compound, space group, case, theory, result, expt.
CaPtCu4, P-6m2, -, DFT-r2SCAN, volume 15 Å³ per atom, -
Mn2CoAl, F-43m, -, PBEsol+DMFT, largest lasting moment of a d shell in the paramagnet 3.163 μB; largest instantaneous moment of a d shell 3.418 μB, -
MgPbTi2O6, Pmm2, -, DFT-HSE06, density 5.390 g/cm³; mean distance to the nearest neighbour 1.917 Å; lattice constant a 3.751 Å; lattice constant b 7.519 Å; mean distance from the Mg site to its 8 nearest neighbours 2.511 Å, -
ZnLa3O, Pm-3m, -, DFT-HSE06, shear modulus (Hill average) 35.80 GPa; Young's modulus (Hill average) 90.44 GPa; elastic constant C11 120.8 GPa; elastic constant C12 35.05 GPa; elastic constant C44 31.73 GPa; Poisson's ratio (Hill average) 0.263, -
LuInC3N6, R3c, -, DFT-r2SCAN, hole mass (harmonic mean over directions) 1.312 m_e; highest zone-centre vibration of the computed cell 2264 cm⁻¹; energy of mixing from Lu2C3N6 and In2C3N6 in the R-3c structure 7.623 meV/atom, -
CaNi4O8, R-3m, "ε = -1.5% along [0001], all other strain components zero", PBEsol+SOC, magnetic moment 0.1 μB per atom, -
Mg2Si3GeO10, P-1, -, DFT-PBEsol, lowest optical phonon at the zone centre (negative if imaginary) 152.8 cm⁻¹; mean electronic relative permittivity 3.181; long-wavelength refractive index (mean over directions) 1.784, -
ZrPtSi, Pnma, -, DFT-PBEsol, formation energy -1.2 eV per atom, -
MoTe2, P-6m2, "+3% biaxial strain in the (0001) plane, other dimensions held", DFT-HSE06, computed smallest direct gap 1.295 eV, unstrained MoTe2 (P63/mmc): smallest direct gap 1.06 eV (spectroscopic ellipsometry)
ordered Si0.5Ge0.5, R-3m, -, PET-OMat-S (machine-learned potential), volume 22 Å³ per atom, -
Ga2NAs, R3m, -, DFT-r2SCAN, volume 17 Å³ per atom, -
BaMn2Sn2, I4/mmm, -, SCAN+rVV10, formation energy -0.5 eV per atom, -